Q: What does r²SCAN give for Zn4SSeTe2 in P3m1, #156?
A: The volume is 24.8 Å³/atom.

Task: estimate the GGA-PBEsol result for Ni$_2$GaAs in Pmc2$_1$, No. 26.
Answer: density of states within about 0.2 eV of the Fermi level 0.347 states/eV per atom

Q: What does LDA give for TaTi$_3$O$_8$ in C222, No. 21 (remark: doubtful)?
A: The density of states within about 0.4 eV of the Fermi level is 0.377 states/eV per atom and the spin polarisation near the Fermi level is 9.02 %.

Q: What does LDA give for Sc2Ge2Te5 in P-3m1 (-3% biaxial strain in the (0001) plane)?
A: The hole mass (harmonic mean over directions) is 0.369 m_e, the energy relative to the unstrained cell is 15.61 meV/atom and the mean in-plane stress, positive in tension is -3.207 GPa.

Task: estimate the SevenNet-0 (machine-learned potential) result for Co$_3$NiSi$_8$ in C2/m, No. 12.
Answer: volume 13.0 Å³/atom

Task: estimate the GGA-PBEsol result for In$_2$YAlN$_4$ in Pm, No. 6.
Answer: volume 14.7 Å³/atom

Q: What does PET-MAD-S 1.6 (machine-learned potential) give for Sn4SiGe3 in P3m1 (-1.5% biaxial strain in the (0001) plane)?
A: The volume is 28.0 Å³/atom.

Q: What does PBE+D4+U give for Cu$_4$Ga$_2$O$_7$ in P6$_3$/mmc, No. 194?
A: The net moment is 0.31 μB/atom.

Task: estimate the rigid-ion Morse (force field) result for CaSrTi$_2$O$_6$ in Amm2, No. 38 (-1% biaxial strain in the (001) plane) (remark: doubtful).
Answer: volume 11.6 Å³/atom

Task: estimate the GGA-PBEsol result for Ba$_2$Pt$_5$Pd$_5$ in Cmmm, No. 65.
Answer: energy of formation -0.42 eV/atom

Task: estimate the PBE+D3(BJ) result for H$_4$ScNF$_4$ in I4/mcm, No. 140 (at 6 GPa) (remark: doubtful).
Answer: mean electron mass 3.16 m_e

Q: What does GGA-PBE give for Cu3BiP2Cl2 in Fmm2 (remark: doubtful)?
A: The mean electron mass is 0.81 m_e.

Q: What does GGA-PBEsol give for Ag$_3$Au$_5$ in I4/mmm, No. 139 (+2% biaxial strain in the (110) plane)?
A: The energy relative to the unstrained cell is 3.392 meV/atom and the mean in-plane stress, positive in tension is 1.594 GPa.

Q: What does GGA-PBE give for Ga$_2$NAs in R3m, No. 160 (+2.25% shear strain between [11-20] and [0001])?
A: The computed band gap is 0.00 eV.

Q: What does MACE-MPA-0 (machine-learned potential) give for Mo$_3$Fe$_3$Ga$_2$C$_2$ in P$\bar{4}$m2, No. 115?
A: The volume is 12.4 Å³/atom.

Task: estimate the GGA-PBEsol result for TiTaAl$_6$ in C2/m, No. 12.
Answer: energy of formation -0.37 eV/atom

Q: What does PET-OMat-S (machine-learned potential) give for TiNbO$_4$ in P$\bar{4}$m2, No. 115?
A: The volume is 10.6 Å³/atom.

Task: estimate the GLLB-SC result for GaInN2 in C2/m.
Answer: computed band gap 1.17 eV
In the lab, In0.5Ga0.5N (alloy, wurtzite, P63mc) shows a band gap of 1.75 eV (film, 295 K, optical absorption).

Q: What does GGA-PBEsol give for LaNi$_2$ in Fd$\bar{3}$m, No. 227 (on the lattice of HfNi2) (remark: without LO-TO splitting)?
A: The top optical phonon is 358 cm-1.

Q: What does PET-MAD-S 1.6 (machine-learned potential) give for K2NaCl3 in I4/mmm (-1% biaxial strain in the (001) plane)?
A: The volume is 27.8 Å³/atom.

Q: What does MACE-MPA-0 (machine-learned potential) give for NaBiS$_2$ in I4$_1$/amd, No. 141 (+2.4% uniaxial strain along [100], other dimensions held)?
A: The energy relative to the unstrained cell is 4.588 meV/atom and the uniaxial stress, positive in tension is 2.434 GPa.

Task: estimate the GFN1-xTB (tight binding) result for Ga$_5$PAs$_4$ in I$\bar{4}$, No. 82 (+1.5% biaxial strain in the (001) plane, other dimensions held).
Answer: energy relative to the unstrained cell 4.210 meV/atom and mean in-plane stress, positive in tension 1.836 GPa

Q: What does LAK give for SrZn2Sb2 in P-3m1 (remark: doubtful: the gap is so narrow that the bands may be crossed or inverted)?
A: The computed smallest direct gap is 0.094 eV.
Experiment gives SrZn2Sb2 (P-3m1) a band gap of 0.27 eV (polycrystal, thermal gap from the Seebeck maximum).

Q: What does r²SCAN give for C15 Laves phase BaPd$_2$?
A: The volume is 21.5 Å³/atom.

Task: estimate the HSE06@PBE result for a sheet of InTe.
Answer: computed smallest direct gap 2.337 eV

Task: estimate the r²SCAN result for V$_2$Se$_5$ in I4/mmm, No. 139 (at 3 GPa).
Answer: density of states within about 0.2 eV of the Fermi level 0.647 states/eV per atom

Task: estimate the GGA-PBEsol result for Ga$_4$PAs$_3$ in P$\bar{4}$3m, No. 215 (remark: without LO-TO splitting).
Answer: top optical phonon 337 cm-1

Task: estimate the GGA-PBE result for InAlO$_3$ in R3c, No. 161 (+0.5% biaxial strain in the (10-10) plane).
Answer: mean electron mass 0.27 m_e

Q: What does GGA-PBEsol give for Ge$_9$Si$_7$ in Pm, No. 6 (-1.2% biaxial strain in the (100) plane)?
A: The volume is 21.2 Å³/atom.

Q: What does r²SCAN give for CdZn$_5$S$_6$ in P3m1, No. 156 (at 1 GPa)?
A: The change in volume is -1.282 %.

Task: estimate the GGA-PBEsol result for Pb$_2$SnTiO$_6$ in Amm2, No. 38.
Answer: lattice constant a 3.995 Å, lattice constant b 7.966 Å, lattice constant c 8.235 Å, density 8.579 g/cm³, mean distance to the nearest neighbour 2.045 Å and shortest distance from Ti to its first shell of neighbours 1.791 Å

Task: estimate the r²SCAN result for Y$_4$Bi$_3$Sb in Pm$\bar{3}$m, No. 221 (+1.5% shear strain between [110] and [001]) (remark: without LO-TO splitting).
Answer: top optical phonon 151 cm-1